epsilon-CoSi / AM05 / spin contribution to the Co magnetic moment: 0.00 μB
CoPS3 (C2/m) / vdW-DF-cx / spin contribution to the Co magnetic moment: 0.00 μB; vs experiment: ordered moment = 3.36 μB (for Co, at 4 K, by neutron diffraction, on a single crystal)